Calculated properties

formula, symmetry, measured, theory, remark, ratio of bulk to shear moduli (K/G), longitudinal sound velocity v_L [km s⁻¹], v_t [km s⁻¹], mean acoustic wave velocity [km s⁻¹], Debye temperature [K], minimum lattice thermal conductivity [W/m-K]
BaZnFeF7, P21/c, -, r²SCAN+U, -, 2.20, 4.61, 2.45, 2.74, 345, 0.95
monoclinic Cs2GeSe3, "C2/m, monoclinic", -, r²SCAN+rVV10, -, 2.32, 2.38, 1.24, 1.39, 124, 0.24
monoclinic BiIn2AlS6, "C2/c, monoclinic", -, r²SCAN+rVV10, -, 2.93, 3.48, 1.68, 1.89, 193, 0.45
cubic SiO2, "Fd-3m, cubic", "SiO2 (C2/c): mean speed of sound = 5.042 km/s (measured elastic constants); SiO2 (amorphous): longitudinal speed of sound = 5950 m/s (approximate, in silica optical fiber), transverse speed of sound = 3764 m/s (293 K), Debye temperature = 495 K (from elastic constants, low-temperature limit)", DFT-r2SCAN, -, 2.73, 10.9, 5.41, 6.08, 705, 1.8
monoclinic Ca8NiAu2, "C2/m, monoclinic", -, DFT-r2SCAN, "metallic, and in good metals electrons carry most of the heat", 3.09, 3.43, 1.63, 1.83, 169, 0.36
monoclinic Ba3Al10TiO20, "C2/m, monoclinic", -, DFT-r2SCAN, -, 1.88, 7.43, 4.15, 4.62, 594, 1.6
monoclinic PbP7, "P21/c, monoclinic", -, DFT-r2SCAN, -, 1.44, 4.06, 2.44, 2.70, 284, 0.62
tetragonal Pd2Cu5Au, "I4/mmm, tetragonal", -, DFT-r2SCAN, "metallic, and in good metals electrons carry most of the heat", 3.11, 4.57, 2.17, 2.44, 307, 0.89